DFT results

HSE06 run on gadolinium copper oxide in I4/mmm finished: volume per atom = 12.8 Å^3/atom [experimental value: volume = 12.75 Å³/atom (diffraction)]
r2SCAN run on lithium zinc tin selenide Li₂ZnSnSe₄ in Pc finished: volume per atom = 24.9 Å^3/atom [experimental value: volume = 24.45 Å³/atom (296 K, diffraction)]
rev-vdW-DF2 run on BeAlSiO4(OH) in P21/c finished: volume per atom = 8.8 Å^3/atom [experimental value: volume = 8.67 Å³/atom (diffraction)]
vdW-DF2 run on clausthalite (lead monoselenide) finished: volume per atom = 32.9 Å^3/atom [experimental value: volume = 28.71 Å³/atom (diffraction)]